Calculated properties

According to PBEsol, tetragonal WSiC$_2$ [P$\bar{4}$m2, No. 115] has a unit-cell parameter a of 3.138 Å, a c-axis lattice parameter of 4.757 Å, a theoretical density of 8.367 g/cm^3 and a mean NN distance of 1.940 Å.
According to GFN1-xTB (tight binding), Chevrel phase Mo$_6$CaS$_8$ (-1.6% uniaxial strain along [0001]) has an average DOS within approximately ±0.4 eV of the Fermi level of 0.563 states/eV per atom, an E$_{strained}$ − E$_{unstrained}$ of 2.441 meV per atom and a σ (uniaxial, tension positive) of -2.701 GPa.
According to PBEsol, orthorhombic WRu$_4$Ir [Amm2, No. 38] (-2.4% uniaxial strain along [100]) has an average DOS within approximately ±0.2 eV of the Fermi level of 0.810 states/eV per atom, an E$_{strained}$ − E$_{unstrained}$ of 14.44 meV per atom and a σ (uniaxial, tension positive) of -14.00 GPa.
At the r2SCAN+D3(BJ)-ATM level, trigonal ordered ZnSe$_{0.5}$S$_{0.5}$ [P3m1, No. 156] (-1% uniaxial strain along [11-20]) shows a lowest zone-center optical phonon frequency (negative if imaginary) of 46.02 cm^-1, a direction-averaged optical dielectric constant of 5.841 and a static refractive index n(0) averaged over directions of 2.417.
At the PBE level, monoclinic GeHf$_2$O$_6$ [C2, No. 5] (+3.6% biaxial strain in the (100) plane) shows a unit-cell parameter a of 9.802 Å, a b of 6.245 Å, a c-axis lattice parameter of 6.626 Å, a theoretical density of 4.304 g/cm^3, a mean NN distance of 1.847 Å and a shortest bond length from O to its first coordination sphere of 1.761 Å.
At the SevenNet-l3i5 (machine-learned potential) level, tetragonal Nb$_2$S$_5$ [I4/mmm, No. 139] (remark: doubtful: it relaxed to a cell whose proportions differ from the given one's by over 8%; without LO-TO splitting) shows an ω$_{max}$(Γ) of 480 cm^-1.
At the PET-OMat-S (machine-learned potential) level, tetragonal Fe$_6$PtAg [P4/mmm, No. 123] (remark: doubtful: it relaxed to a cell whose proportions differ from the given one's by over 8%) shows a bulk modulus B$_0$ of 131 GPa.
According to PBE, tetragonal CaAl$_2$ [I4/mmm, No. 139] (remark: without LO-TO splitting) has an ω$_{max}$(Γ) of 251 cm^-1.
According to PET-OMat-S (machine-learned potential), Cs2InAgCl6 double perovskite [Fm-3m] has an average volume per atom of 30.3 Å3/atom. In the lab, Cs2InAgCl6 (Fm-3m) shows a volume of 28.68 Å³/atom (213 K, diffraction).
According to PBE, AuAg2Bi2 [Cmce] has an average DOS within approximately ±0.2 eV of the Fermi level of 0.401 states/eV per atom.
At the PBE level, tetragonal Pb$_2$ZrSnO$_6$ [P4/mmm, No. 123] shows a ΔE$_f$ of -1.93 eV/atom.
At the PET-MAD-S 1.6 (machine-learned potential) level, orthorhombic ordered CdS$_{0.5}$Se$_{0.5}$ [Pmn2$_1$, No. 31] shows an average volume per atom of 27.0 Å3/atom.